With PBEsol, we obtain for TaNbCN [P3m1] (-1.2% biaxial strain in the (11-20) plane) an atomic volume of 13.3 Å³/atom.
Calculations on zirconium oxysulfide [P4̄m2] with PBEsol (remark: doubtful: the cell is unstable against strain in DFT) yield an elastic stiffness constant C11 of 93.60 GPa, an elastic stiffness constant C12 of 89.63 GPa, an elastic stiffness constant C13 of 39.32 GPa, an elastic stiffness constant C33 of 27.83 GPa and an elastic stiffness constant C44 of -18.62 GPa.
Calculations on Fe₅Rh₄Ni [P4/m] with PBE yield a D_calc of 9.413 g/cm³, an average nearest-neighbor distance ⟨dNN⟩ of 2.549 Å, an a-axis lattice constant of 6.600 Å, a c-axis lattice parameter of 3.036 Å and an average of the 8 shortest interatomic distances from the Ni site of 2.512 Å.
With r²SCAN+rVV10, we obtain for α-molybdenum ditelluride (-1% uniaxial strain along [11-20]) a lowest zone-center optical phonon frequency (negative if imaginary) of 23.58 cm-1.
Calculations on molybdenum mononitride [C2/m] with PET-OMAD-S (machine-learned potential) (remark: doubtful: it includes the strain energy of another functional's geometry) yield an energy relative to the P63/mmc phase of 264.6 meV per atom.
Calculations on NiB [Cmcm] with r²SCAN+rVV10 yield a density of states within about 0.2 eV of the Fermi energy of 0.262 states/eV per atom and an average vF of 5.138 10⁵ m/s.
Calculations on ZrPb₄Ge₅ [I4̄] with PBEsol yield an E_f of 0.35 eV per atom.
Calculations on SrCaMg4 [P63mc] with r²SCAN+rVV10 yield an atomic volume of 29.5 Å³/atom.
With PBEsol, we obtain for tetrarooseveltite (bismuth arsenate) a theoretical bandgap of 2.79 eV.
With LDA, we obtain for TaVSi₄ [P2] (+2% biaxial strain in the (001) plane) an a-axis lattice constant of 4.702 Å, a unit-cell edge length b of 13.06 Å, a c-axis lattice parameter of 4.622 Å, a D_calc of 7.002 g/cm³, an average nearest-neighbor distance ⟨dNN⟩ of 2.526 Å and a shortest bond length from Si to its first coordination sphere of 2.479 Å.
Calculations on AlNbO4 [Cmmm] with rSCAN yield a directional harmonic mean hole mass ⟨1/mh*⟩⁻¹ of 1.679 m_0.
With MACE-MPA-0 (machine-learned potential), we obtain for Nb₂TiMoS₈ [Cm] a lowest zone-center optical phonon frequency (negative if imaginary) of -32.91 cm-1.
With HSE06@PBE, we obtain for C-type yttrium oxide (-3% biaxial strain in the (001) plane, other dimensions held) a theoretical bandgap of 6.02 eV. Measurements on unstrained Y2O3 (Ia-3) find a band gap of 5.6 eV (approximate value).
Calculations on Ca₂TiSnO₆ [Fm3̄m] with MACE-MPA-0+D3(BJ) (machine-learned potential) yield an isotropic shear modulus μ (Hill approximation) of 60.16 GPa, a Hill-averaged Young's modulus of 161.9 GPa, an elastic stiffness constant C11 of 331.9 GPa, an elastic stiffness constant C12 of 96.02 GPa, an elastic stiffness constant C44 of 36.97 GPa and an isotropic Poisson ratio (VRH) of 0.345.
Calculations on a sheet of NaGaSe2 (on the lattice of InGaSe2) with PBEsol yield an average nearest-neighbor distance ⟨dNN⟩ of 2.669 Å, a distance between the outermost atomic planes of 5.955 Å and an average of the 4 shortest interatomic distances from the Na site of 2.887 Å.
With PBE+U, we obtain for K₄CoZn₃F₁₂ [Cmmm] a largest local spin magnetic moment μ_spin of 2.800 Bohr magnetons.
With r2SCAN, we obtain for BaLiAgGeSe4 [I-4] a lowest zone-center optical phonon frequency (negative if imaginary) of 37.27 cm-1.
With MACE-MPA-0 (machine-learned potential), we obtain for CeRuPO [P4/nmm] (at 5 GPa) an atomic volume of 15.5 Å³/atom.
With PBEsol, we obtain for Fe₂Mn [I4/mmm] (-1.5% uniaxial strain along [110]) (remark: doubtful) an atomic volume of 10.4 Å³/atom.
With PBE, we obtain for MoCoCu2 [Amm2] (+3% uniaxial strain along [100]) a magnetization M of 0.10 μB/atom.
With optB88-vdW, we obtain for TiNbAl6 [Cmmm] (-1% uniaxial strain along [100]) a density of states within about 0.2 eV of the Fermi energy of 0.323 states/eV per atom, an elastic strain energy of 1.307 meV per atom and a uniaxial stress (tension positive) of -2.770 GPa.
With PBEsol, we obtain for zircon-type LuVO4 [I41/amd] an a-axis lattice constant of 6.966 Å, a c-axis lattice parameter of 6.157 Å, a D_calc of 6.446 g/cm³ and an average nearest-neighbor distance ⟨dNN⟩ of 1.793 Å. In the lab, it shows a = 7.025, c = 6.235 Å (powder) and a density of 6.266 g/cm³ (zircon-type, single crystal, 296 K, X-ray density, single-crystal X-ray diffraction).
With PBEsol, we obtain for Ba₂PbHfO₆ [Fm3̄m] (remark: doubtful) a me* of 0.32 m_0.
Calculations on a sheet of PbO with rSCAN yield an electron affinity χ of 1.93 eV.